Calculated properties

r²SCAN gives Hf2Si2SeS (P4mm) a calculated bandgap energy of 0.00 eV.
HSE12s gives In$_{2}$B$_{5}$N$_{6}$P (R3m) a calculated bandgap energy of 0.00 eV.
MS-B86bl gives Ru$_{3}$V (P6$_{3}$/mmc) a N(E) within ~0.2 eV of E$_{F}$ of 1.353 states/eV per atom.
LDA gives Sc6As2PSe3 (C2/m) a formation energy per atom of -1.66 eV per atom.
r²SCAN predicts that Pb$_{2}$Si$_{3}$C$_{3}$ (Pm) has a D$_{calc}$ of 6.750 g/cc, an average nearest-neighbor distance of 1.956 Å, a cell parameter a of 4.504 Å, a cell length b of 3.132 Å, a lattice parameter c of 9.579 Å and a β angle of the conventional unit cell of 103.3 deg.
MACE-MPA-0 (machine-learned potential) gives Al$_{4}$NiRh$_{3}$ (P4/mmm) a bulk modulus B of 192 GPa.
LDA gives Sc$_{3}$InY$_{2}$O$_{6}$ (C2/m) a volume of 15.6 Å³/atom.
LDA gives GaHg$_{2}$CuTe$_{2}$S$_{2}$ (P1) (remark: doubtful: it includes the strain energy of another functional's geometry) a formation energy per atom of -0.31 eV per atom.
PET-OMat-S (machine-learned potential) predicts that InBiS$_{3}$ (P2$_{1}$/m) (biaxial ε$_{∥}$ = +0.8%, (010) plane) has a volume of 26.8 Å³/atom.
rVV10 predicts that Al2Te3 (R-3m) (remark: without LO-TO splitting) has a highest-frequency Γ mode without LO–TO splitting of 292 cm⁻¹.
r²SCAN gives BiTiLaO$_{6}$ (P312) (remark: doubtful: two programs disagree under PBEsol) a m$_{h}$* (harmonic average over directions) of 4.439 m₀.
rVV10 predicts that Al$_{2}$AgCuC$_{2}$O$_{2}$Cl$_{8}$ (P1) has a G$_{VRH}$ of 5.00 GPa, a VRH Young's modulus of 13.12 GPa, a maximum zone-centre phonon frequency ω$_{max}$ of the modelled cell of 2109 cm⁻¹, a mixing energy relative to CuAlCOCl$_{4}$ and AgAlCOCl$_{4}$ in the P$\bar{1}$ structure of 3.641 meV per atom and a Poisson's ratio (Voigt–Reuss–Hill average) of 0.312.
LDA+SOC gives B2 ZnY (Pm$\bar{3}$m) (pressure: 1 GPa) a N(E) within ~0.2 eV of E$_{F}$ of 1.186 states/eV per atom and an avg. Fermi velocity v$_{F}$ of 2.743 10⁵ m/s.
LDA gives MoTiGe$_{4}$ (F222) a formation energy per atom of -0.35 eV per atom.
PBEsol gives Al$_{2}$GaSc$_{2}$N$_{5}$ (R3m) (same cell size and shape as Sc$_{2}$InAl$_{2}$N$_{5}$) (remark: without LO-TO splitting) a highest-frequency Γ mode without LO–TO splitting of 679 cm⁻¹.
PBEsol predicts that SnHgCu$_{2}$S$_{2}$TeSe (Cm) has a formation energy per atom of -0.24 eV per atom.
r²SCAN predicts that Zn$_{3}$Mg$_{2}$Se$_{4}$Te (R3m) (-3.6% uniaxial deformation along [1$\bar{1}$00]) has a volume of 25.0 Å³/atom.
r²SCAN predicts that Cu$_{4}$BeS$_{4}$Te (R3m) has a volume of 17.9 Å³/atom.
r²SCAN gives Al$_{2}$HgZnSr (Cmcm) a N(E) within ~0.4 eV of E$_{F}$ of 0.342 states/eV per atom, a maximum zone-centre phonon frequency ω$_{max}$ of the modelled cell of 258.4 cm⁻¹ and a mixing energy relative to SrZn$_{2}$Al$_{2}$ and SrHg$_{2}$Al$_{2}$ in the I4/mmm structure of -11.25 meV per atom.
r²SCAN predicts that ZrKPO$_{5}$ (C2/c) has a volume of 13.7 Å³/atom.
PET-MAD-S 1.6+D3(BJ) (machine-learned potential) gives InScN$_{2}$ (R3m) a volume of 14.9 Å³/atom.
r²SCAN predicts that B$_{5}$Bi$_{2}$As$_{2}$Sb (R3m) has a formation energy per atom of 0.44 eV per atom.
r2SCAN+SOC gives Bi$_{3}$Ga$_{3}$Te$_{4}$Se$_{2}$ (P$\bar{1}$) (remark: doubtful: it includes the strain energy of another functional's geometry) a formation energy per atom of -0.20 eV per atom.
r2SCAN+D3(BJ)-ATM predicts that Sn$_{2}$Ca$_{3}$SrO$_{8}$ (Pm) has a formation energy per atom of -2.75 eV per atom.
r²SCAN predicts that SnThLi$_{2}$Se$_{4}$ (P2/m) (remark: doubtful) has a one-third of the trace of the high-frequency dielectric tensor of 7.743 and a mean long-wavelength refractive index of 2.783.
r²SCAN predicts that zinc-blende SiGe has a cell parameter a of 5.544 Å, a D$_{calc}$ of 3.927 g/cc, an average nearest-neighbor distance of 2.400 Å, a distance from silicon to the closest atom in its first coordination shell of 2.400 Å and a maximum first-shell bond length around silicon of 2.400 Å.
r2SCAN+D4 gives Ca$_{4}$Ba$_{3}$O$_{7}$ (Immm) a m$_{h}$* (harmonic average over directions) of 0.906 m₀.
AM05 predicts that ZrHfSi (P4/nmm) has a formation energy per atom of -0.67 eV per atom.
r²SCAN predicts that WB$_{2}$ (tungsten diboride) (Pmmn) has an electrical resistivity at 300 K of 9.8 μΩ-cm. Experimentally, WB2 (P63/mmc) has a resistivity of 23.49 μΩ cm (polycrystal, 295 K, four-point probe).
LDA predicts that AlInO2 (I4mm) has an effective mass of electrons of 0.26 m₀.
SCAN+rVV10 predicts that ZrIrGe (P-62m) has a calculated bandgap energy of 0.00 eV. Experiment gives ZrIrGe (Pnma) a band gap of 0 eV (a metal, no gap).
PBEsol gives KHBr$_{2}$ (I4/mcm) a m$_{h}$* (harmonic average over directions) of 0.965 m₀, a G$_{VRH}$ of 7.36 GPa, a VRH Young's modulus of 18.68 GPa, a C$_{11}$ of 27.07 GPa and a C$_{12}$ of 14.00 GPa.